Calculated properties

formula  symmetry  system  measured  functional  calculated band-gap energy [eV]
CaVF7  Imma  -  -  r²SCAN+rVV10  2.2
calcium silicon nitride  I-42d, no. 122  -  CaSiN2 (orthorhombic, Pbca): optical gap 4.16 eV (approximate value, diffuse reflection spectrum)  r2SCAN meta-GGA  4.5
OsThPN  P4/nmm, no. 129  no spin  -  r2SCAN meta-GGA  0.0
NaCsTe3  Cmc2_1, no. 36  no spin  -  r²SCAN+rVV10  1.1
half-Heusler lithium zinc nitride  -  -  band gap 1.98 eV (photoacoustic spectroscopy)  r²SCANh  1.8
manganous fluoride  P-31m, no. 162  -  MnF2 (rutile, P42/mnm): band gap 9.0 eV  r²SCANh  4.0
Y4As2Te3  R-3m, no. 166  -  -  HSE06 hybrid DFT  0.6
Ba2Hg  P4/mmm  -  -  r2SCAN meta-GGA  0.0
γ-MoBi2O6  -  -  band gap 2.7 eV (aurivillius)  r²SCANh  3.2
TiZrAs  Pnma, no. 62  -  -  r2SCAN meta-GGA  0.0
Li2Zr2As3  R-3m  no spin  -  r2SCAN meta-GGA  0.0
CdS2O7  P21/c  start: r²SCAN  -  GW (G0W0 from r²SCAN)  8.0
SnGa2TeSe2  P3m1, no. 156  -  -  r²SCAN+rVV10  0.8
NpK2O4  I4/mmm, no. 139  -  -  DFT (PBE)  0.7
VAgK2S4  Fddd, no. 70  -  -  r²SCAN+rVV10  1.2
RaCsI3  P6_3/mmc, no. 194  -  -  r²SCAN+rVV10  4.1